| crystal | space group | theory | result | experiment |
|---|---|---|---|---|
| ZrPtGe | P-6m2 | PET-OMat-S (machine-learned potential) | V/N 17.5 Å³/atom | ZrPtGe (Pnma): volume = 16.91 Å³/atom (295 K, diffraction) |
| CuSbF6 | R-3 | rVV10 | magnetic moment 0.02 Bohr magnetons per atom | - |